DFT results

orthorhombic Ca$_{3}$GeO (Imma) by r²SCAN -> calculated widest gap near the Fermi level 0.392 eV, calculated gap between filled and empty levels 0.392 eV; vs experiment: optical gap = 0.8 eV (from a Tauc plot for a direct gap, at room temperature, by diffuse reflectance, on a pressed powder)
HfO2 (P42/nmc), Si substituting for Hf, under -3% of biaxial strain in the (001) plane, 1 in 8 by HSE06 -> calculated widest gap near the Fermi level 5.619 eV, calculated gap between filled and empty levels 5.619 eV; vs experiment: undoped HfO2 (phase not stated): band gap = 5.68 eV